crystal; symmetry; system; method; remark; result; measured
ZnPb₂Ge₂O₇; P4̄2₁m; at p = 6 GPa; r2SCAN; -; "onset of strong absorption (10 per μm) 4.184 eV; reflectance at 589 nm 12.96 %; refractive index at 589 nm 2.125; extinction coefficient at 589 nm 0.000; refractive index at 193 nm 2.066; extinction coefficient at 193 nm 1.186"; -
BaIrSiO6; P312; -; PBEsol; -; magnetic moment 0.15 μB per atom; -
BaAl₂ZrO₆ (barium aluminum zirconium oxide); P4/mmm; at p = 20 GPa; PBEsol; -; volume 9.6 Å³ per atom; -
Hf-Mo compound HfMo₅; Cmmm; at the lattice parameters of TiMo₅; r²SCAN+rVV10; -; density of states within about 0.2 eV of the Fermi level 0.427 states/eV per atom; -
PbCaSn₂O₆ (lead calcium tin oxide); P4/mmm; -; HSE06; -; theoretical band gap 3.43 eV; -
Co-Pd-Ni compound Co₄PdNi; P6̄m2; -; r2SCAN; -; "density of states within about 0.2 eV of the Fermi level 0.593 states/eV per atom; spin polarisation near the Fermi level -54.57 %; shear modulus (Hill average) 99.76 GPa; Young's modulus (Hill average) 258.7 GPa; elastic constant C11 363.9 GPa; elastic constant C12 155.4 GPa"; -
CH7N7O4; Pc; -; r²SCAN+D3(BJ); doubtful; hole mass (harmonic mean over directions) 4.676 m_e; -
Ta4WMo3; Pmmm; -; r2SCAN; -; density of states within about 0.4 eV of the Fermi level 0.765 states/eV per atom; -
Kr; Im3̄m; -; HSE06+D3; -; "density 2.514 g/cm³; mean distance to the nearest neighbour 4.158 Å; lattice constant a 4.802 Å; shortest distance from Kr to another atom 4.158 Å"; Kr (solid, Fm-3m): density 3000 kg/m³, or 3 g/cm³ (solid at low temperature)
Cr-Co-Sn compound Cr₂Co₃Sn₂; R3m; biaxial ε∥ = +2%, (0001) plane; PBEsol; -; "density of states within about 0.2 eV of the Fermi level 1.089 states/eV per atom; spin polarisation near the Fermi level 87.67 %; largest spin moment on one atom 2.486 μB; energy relative to the unstrained cell 10.64 meV/atom; mean in-plane stress, positive in tension 6.026 GPa"; -
TiCo₂IrSi₅ (titanium cobalt iridium silicide); P3m1; biaxial ε∥ = -0.5%, (0001) plane; SevenNet-0 (machine-learned potential); -; "energy relative to the unstrained cell 0.358 meV/atom; mean in-plane stress, positive in tension -0.804 GPa"; -
SrCoMgGa2; P4/mmm; -; PBEsol; -; theoretical band gap 0.00 eV; -
chalcopyrite ZnGeP₂; I4̄2d; +2% axial strain in the [110] direction; r2SCAN; -; volume 20.1 Å³ per atom; unstrained ZnGeP2 (I-42d): volume 20.05 Å³/atom (diffraction)
Co3Ag2Cu2; I4mm; -; v2-sregTM; -; magnetic moment 0.74 μB per atom; -
TaK₃SeTe₃; R3m; -1% axial strain in the [0001] direction; HSE06; -; volume 38.6 Å³ per atom; -
SnCdS2; P-3m1; -; r2SCAN; -; "hole mass (harmonic mean over directions) 0.504 m_e; shear modulus (Hill average) 26.65 GPa; Young's modulus (Hill average) 70.76 GPa; elastic constant C11 101.2 GPa; elastic constant C12 47.80 GPa"; -